- InGaAlP3 (P3m1), +0.75% biaxial strain in the (11-20) plane: HSE06@PBE calculated band gap E_g 1.92 eV
- OPb, two-dimensional crystal, biaxial in-plane strain ε = +2%: DFT-LDA strain-induced change in total energy 5.591 meV per atom, average in-plane stress (tensile positive) 1.107 N/m
- rutile MoO2: HSEsol highest spin moment of any atom 1.192 Bohr magnetons
- As4B2Ga3Sb (R3m), ε_biax = +1% in the (0001) plane: PET-OMAD-S (machine-learned potential) V/N 20.1 Å3/atom
- GaMn6Sn (P-6m2), non-spin-polarized: GGA-PBEsol V/N 12.0 Å3/atom
- CuPSe2 (R3m): TPSS calculated band gap E_g 0.00 eV
- AgAu3O2 (R-3m), ε_biax = +1.5% in the (0001) plane: revPBE V/N 19.0 Å3/atom
- RuNbO4 (Cmmm), on the lattice of VNbO4: GGA-PBE Fermi-level density of states 0.484 states/eV per atom, spin polarisation of the electronic states near the Fermi level -28.41 %, highest spin moment of any atom 0.779 Bohr magnetons
- trigonal Te: optB88-vdW V/N 35.3 Å3/atom [experiment: volume 33.99 Å³/atom (diffraction)]
- W3SnSe5Te3 (Pm): PBE+D3(BJ) E_f -0.16 eV/atom
- ordered In0.75Al0.25As0.75Sb0.25 (Pmm2): PET-OMAD-S (machine-learned potential) VRH shear modulus G 25.83 GPa, modulus of elasticity (Hill average) 66.69 GPa
- ilmenite-type LiNbO3 (R-3), at 12 GPa: AM05 V/N 10.1 Å3/atom [experiment: LiNbO3 (R-3) at ambient pressure: volume 11.26 Å³/atom (diffraction)]
- 1T'-TaTe2 (C2/m): LDA+SOC calculated band gap E_g 0.00 eV [experiment: band gap 0 eV (metallic, no gap)]
- C3Ge2Si4Zr (P3m1): MACE-MPA-0 (machine-learned potential) c11 230.8 GPa, c12 99.64 GPa, c13 74.07 GPa, c33 258.6 GPa, c44 -14.23 GPa
- AuCuSn2 (P-3m1): GGA-PBEsol incompressibility 93 GPa
- NbTiAlC (P3m1): GGA-PBEsol density of states within about 0.4 eV of the Fermi energy 0.363 states/eV per atom, energy relative to the ordered P-3m1 structure -9.555 meV per atom